Calculated properties

- monoclinic FeGaO(PO$_4$) [C2/m]: DFT-r2SCAN magnetic moment 0.00 μB/atom
- triclinic MnScO$_3$ [P$\bar{1}$]: r2SCAN+U+rVV10 largest atomic moment 3.30 μB, magnetisation 0.00 T, lead of parallel spins over the best other order -16 meV per magnetic atom [experiment: MnScO3 (hexagonal YMnO3 type, P63cm): ordered moment 4 μB (for Mn, approximate, neutron diffraction)]
- orthorhombic YAgSe$_2$ [P2$_1$2$_1$2$_1$]: DFT-r2SCAN magnetic moment 0.00 μB/atom
- Na3Ca2WO6 [C2/m]: r2SCAN+U volume 12.7 Å³/atom
- Cs2AgAuS2 [C2/m]: DFT-HSE06 calculated band gap 2.81 eV
- orthorhombic palladium diphosphide (PdP$_2$) [Pnma]: DFT-HSE06 calculated band gap 0.00 eV [experiment: PdP2 (C2/c): band gap 0.65 eV]
- monoclinic (SCl$_3$)(ICl$_4$) [Cm]: r2SCAN+rVV10 formation energy -0.32 eV/atom
- trigonal BaAlSiH [P3m1]: G₀W₀@r2SCAN, before the exciton calculated band gap by G0W0, before the exciton 1.33 eV
- MnH2CPO6 [#12]: r2SCAN+U magnetic moment 0.00 μB/atom
- NaSrFeIrO6 [R3]: r2SCAN+U formation energy -1.73 eV/atom
- brownmillerite-type Sr$_2$Fe$_2$O$_5$ [Ima2]: DFT-r2SCAN density 5.02 g/cm³, energy above competing phases -12 meV/atom, cohesive energy 5.40 eV/atom
- rhombohedral potassium hexafluorobromate (KBrF$_6$) [R$\bar{3}$m]: GW (G₀W₀@r2SCAN) calculated band gap 7.08 eV
- orthorhombic Ru$_2$AlB$_2$ [Cmmm]: DFT-PBE formation energy -0.35 eV/atom
- cubic cesium hexafluorohafnate (Cs$_2$HfF$_6$) [Fm$\bar{3}$m]: DFT-r2SCAN formation energy -3.69 eV/atom
- tetragonal BaHgIn$_3$ [I4mm]: DFT-r2SCAN volume 29.5 Å³/atom
- GeSbAsTe [R3m]: vdW-DF3-opt2 magnetic moment 0.00 μB/atom
- orthorhombic Ta$_4$W$_3$BH [Amm2]: DFT-r2SCAN magnetic moment 0.04 μB/atom
- cubic LiMnNiGe [F$\bar{4}$3m]: a learned potential, on a structure that the potential relaxed and DFT didn't volume by a learned potential, on a structure that it relaxed and DFT didn't 12.40 Å³ per atom, formation energy by a learned potential, on a structure that it relaxed and DFT didn't -0.318 eV per atom, energy above rivals by a learned potential, on a structure that it relaxed and DFT didn't 2 meV per atom
- Li3CrF6 [P-4n2]: r2SCAN+U calculated least direct gap 4.18 eV
- HgInGaTe4 [I-4]: r2SCAN+rVV10 magnetic moment 0.00 μB/atom
- rhombohedral Cs$_3$AgTe$_2$ [R$\bar{3}$c]: DFT-r2SCAN density 3.93 g/cm³, cohesive energy 2.58 eV/atom
- orthorhombic KAgO$_2$ [Cmcm]: r2SCAN+rVV10 shear modulus 17 GPa, Young's modulus 44 GPa
- orthorhombic magnesium dihydroxide (Mg(OH)$_2$) [Cmc2$_1$]: rev-vdW-DF2 volume 7.9 Å³/atom [experiment: Mg(OH)2 (P-3m1): volume 8.15 Å³/atom (diffraction)]
- monoclinic sodium magnesium phosphate (NaMgPO$_4$) [P2$_1$/c]: DFT-r2SCAN density 2.74 g/cm³, cohesive energy 5.15 eV/atom
- Ni2CoSiS4 [C2]: DFT-r2SCAN volume 16.8 Å³/atom
- monoclinic Co$_4$NiPt [P2$_1$/m]: DFT-r2SCAN magnetic moment 1.44 μB/atom
- rhombohedral Li$_2$SmErTe$_4$ [R$\bar{3}$m]: optB86b-vdW density 6.15 g/cm³, energy above competing phases 2 meV/atom
- TiO2 [P-31m]: r2SCANh magnetic moment 0.00 μB/atom
- monoclinic Li$_5$Fe$_2$O$_8$ [P2]: r2SCAN+U volume 8.9 Å³/atom
- triclinic ZnSi(OH)$_6$ [P1]: r2SCAN+rVV10 magnetic moment 0.00 μB/atom
- monoclinic Mn$_3$RhSi [P2$_1$]: DFT-PBE formation energy -0.27 eV/atom
- monoclinic TlCoMn$_3$O$_8$ [Cm]: DFT-HSE06 calculated band gap 1.56 eV